Calculated properties

We ran rVV10 on SiBi4Se7 (space group P-3m1) (remark: doubtful: the gap is so narrow that the bands may be inverted) and found that its electron band mass is 0.13 mₑ.

When B3 BeSe (under biaxial strain of -3% in the (111) plane) is calculated with TASK, the electron band mass is 0.33 mₑ.

When α-KrF2 (space group I4/mmm) is calculated with GLLB-SC (remark: doubtful: the differences between the cells may be largely numerical noise or rounding), the electron band mass is 3.09 mₑ.

We ran GLLB-SC on Y2SrSe4 (space group P2/m, no. 10) and found that its electron band mass is 0.48 mₑ.

We ran r²SCAN on CaBi2TiO6 (space group R3) and found that its electron band mass is 1.63 mₑ.

When LuCd2SbO6 (space group C2/m, no. 12) is calculated with PBEsol+D3, the electron band mass is 0.24 mₑ.

When TlSc2RbSe4 (space group P-6m2, no. 187) (fixed RbY2TlSe4 cell) is calculated with HSE06 (remark: doubtful), the electron band mass is 1.11 mₑ.

We ran MS2 on Ag3ScAs2O8 (space group C2/m, no. 12) (+2.4% biaxial strain in (100), no Poisson relaxation) and found that its electron band mass is 0.37 mₑ.

When Mg2Cd5Te7 (space group R3m, no. 160) (ε_[0001] = -0.8%, uniaxial) is calculated with r²SCAN, the electron band mass is 0.12 mₑ.

When Ga2AgCuS3Te (space group Cm, no. 8) is calculated with vdW-DF (remark: doubtful: the gap is so narrow that the bands may be inverted), the electron band mass is 0.11 mₑ.

When Ga2O3 (space group Pnma, no. 62) is calculated with r²SCAN+D3(BJ), the electron band mass is 0.27 mₑ. Experimentally, Ga2O3 (beta, monoclinic, C2/m) has an electron mass of 0.28 m_e.

When La2NTeF (space group C2/m, no. 12) is calculated with PBEsol (remark: doubtful), the electron band mass is 1.01 mₑ.

We ran PBEsol on CsSbF4 (space group C2, no. 5) and found that its electron band mass is 1.40 mₑ.

When C20H28Se4 (space group P-1) (on the lattice of C20H28S4) is calculated with HSE06+D3, the electron band mass is 1.26 mₑ.

When MnLaSbO6 (space group P312, no. 149) (P = 3 GPa) is calculated with PBEsol, the electron band mass is 1.13 mₑ.

When Rb2CdGeTe4 (space group I-42m) (on the lattice of Cs2CdGeTe4) is calculated with PBEsol, the electron band mass is 0.38 mₑ.

When C7H3F2N (space group P2_1/m, no. 11) is calculated with r²SCAN+D3(BJ), the electron band mass is 2.46 mₑ.

When TlInCdGeS4 (space group I222) is calculated with PBEsol, the electron band mass is 0.41 mₑ.

We ran PBEsol on KAuSe2O8 (space group P-1) (on the lattice of KAuS2O8) (remark: doubtful) and found that its electron band mass is 2.45 mₑ.

When NbNaO3 (space group P4mm, no. 99) ([001]–[110] shear strain: +3.6%) is calculated with HSE06, the electron band mass is 0.49 mₑ.

We ran r²SCAN on hexagonal SrNiO3 (space group P63/mmc) (+3% uniaxial strain along [1-100]) (remark: doubtful) and found that its electron band mass is 1.47 mₑ.

We ran GLLB-SC on Zn4CdMgSe6 (space group P3m1, no. 156) (ε_[1-100] = -0.75%, uniaxial) and found that its electron band mass is 0.13 mₑ.

When AgYO2 (space group R-3m, no. 166) is calculated with rSCAN, the electron band mass is 0.62 mₑ.

When Cd2SbPO6 (space group Cmcm, no. 63) (fixed Mg2SbPO6 cell) is calculated with r²SCAN, the electron band mass is 0.72 mₑ.